Simulation summary

When Ga3BP4 in R3m is calculated with GFN1-xTB (tight binding) (remark: without LO-TO splitting), the highest-frequency Γ mode without LO–TO splitting is 647 cm-1.
When ReSSe in R3m is calculated with PBE+D3(BJ), the density is 9.197 g/cm3, the average nearest-neighbor distance is 2.437 Å, the cell parameter a is 3.131 Å, the c-axis lattice parameter is 18.96 Å and the average distance from the Re site to its 6 nearest neighbors is 2.474 Å.
When ordered Sn0.5Si1.5GeC in Cm (under biaxial strain of +1% in the (001) plane) is calculated with DFT-LDA, the density of states N(E) averaged over approximately EF ± 0.2 eV is 0.047 states/eV per atom.
When Hf4PtSi3 in Pm (+3% biaxial strain in the (001) plane) is calculated with GGA-PBE, the volume is 18.5 Å^3/atom.
We ran BLYP on BaPbTi2O6 in Fm-3m and found that its volume is 13.3 Å^3/atom.
We ran r²SCAN on body-centered tetragonal indium and found that its volume is 26.3 Å^3/atom. When it is measured, the volume is 26.14 Å³/atom (diffraction).
We ran EAM (force field) on CuAg2Co in P2/m and found that its min. optical phonon freq. at Γ (imag. as negative) is 62.36 cm-1.
When Al2PAs in R3m (at 2 GPa) is calculated with GW (G0W0@PBE), the calculated electronic band gap is 2.04 eV.
When ordered AlSe0.5S0.5 in P-6m2 is calculated with DFT-LDA, the heat of formation is -0.81 eV per atom.
We ran GGA-PBE on Ni3Ta3Ge2Si in P-6 (remark: doubtful: it includes the strain energy of another functional's geometry) and found that its heat of formation is -0.42 eV per atom.
We ran GGA-PBEsol on Ni3PdGeSi3 in Pm ([010] axis strained uniaxially by +2%) and found that its density of states N(E) averaged over approximately EF ± 0.2 eV is 0.325 states/eV per atom.
When ordered Sr0.5Ca0.5CdO2 in P4/mmm is calculated with SevenNet-0 (machine-learned potential), the min. optical phonon freq. at Γ (imag. as negative) is -160.7 cm-1.
When a sheet of Nb2MoWS8 (+0.5% biaxial strain in its plane) is calculated with GGA-PBE, the density of states N(E) averaged over approximately EF ± 0.2 eV is 0.348 states/eV per atom, the strain energy is 0.756 meV/atom and the avg. in-plane σ2D (tension > 0) is 0.734 N/m.
We ran GGA-PBE on B2 MgY and found that its c44 is 37.54 GPa and its Poisson's ratio νH in the Hill approximation is 0.290. In experiments on MgY (Pm-3m), the C44 is 39 GPa.
When ordered Cu3Sn0.5Si0.5 in Pmm2 ([010] axis strained uniaxially by +1.2%) is calculated with GGA-PBEsol, the cell parameter a is 4.122 Å, the unit-cell parameter b is 5.538 Å, the c-axis lattice parameter is 4.484 Å, the density is 8.567 g/cm3, the average nearest-neighbor distance is 2.534 Å and the d_min(Cu–first shell) is 2.498 Å.
When Cu2VGe in P4/mmm (using the VZn2Ge cell parameters) is calculated with r²SCAN, the density of states N(E) averaged over approximately EF ± 0.2 eV is 0.620 states/eV per atom and the mean carrier speed at the Fermi energy is 2.897 10⁵ m/s.
We ran GGA-PBE on δ-niobium nitride and found that its volume is 10.7 Å^3/atom. As measured, it has a volume of 10.50 Å³/atom (diffraction).
We ran HSE on ordered PbS0.8Te0.2 in I-4m2 and found that its calculated lowest direct band-gap energy E_dir is 0.929 eV.
When InSc3Y3N7 in R3m (under biaxial strain of -1.5% in the (0001) plane) is calculated with GGA-PBEsol, the lattice strain perpendicular to the (0001) planes is 0.798 %.
We ran GFN1-xTB (tight binding) on GeBi2Te4 in R-3m (under biaxial strain of -2% in the (0001) plane) and found that its min. optical phonon freq. at Γ (imag. as negative) is -142.2 cm-1.
When ordered Hg0.5Zn0.5S in P2 ([001] axis strained uniaxially by -2.4%) is calculated with GGA-PBE (remark: doubtful), the harmonic average of the effective mass of holes over crystal directions is 0.805 m_0.
When FeSbS4 in Cm (applied [010]–[001] shear of +2.25%) is calculated with DFT-LDA, the density of states N(E) averaged over approximately EF ± 0.4 eV is 0.779 states/eV per atom and the largest atomic spin magnetic moment is 1.639 Bohr magnetons.
When zinc-blende GaAs in F-43m is calculated with GFN1-xTB (tight binding), the Voigt–Reuss–Hill shear modulus is 28.88 GPa, the VRH-averaged elastic modulus E is 73.93 GPa, the c11 is 83.31 GPa, the c12 is 42.30 GPa, the c44 is 36.34 GPa and the Poisson's ratio νH in the Hill approximation is 0.280. Measurements on it find a shear modulus of 46.6 GPa, a Young's modulus of 120 GPa (zincblende), a C11 of 119 GPa (300 K), a C12 of 53.2 GPa, a C44 of 59.8 GPa (300 K) and a Poisson's ratio of 0.24.
We ran PET-OMat-S (machine-learned potential) on TiGeSi in Fdd2 (-1.6% biaxial strain in the (001) plane) and found that its volume is 14.8 Å^3/atom.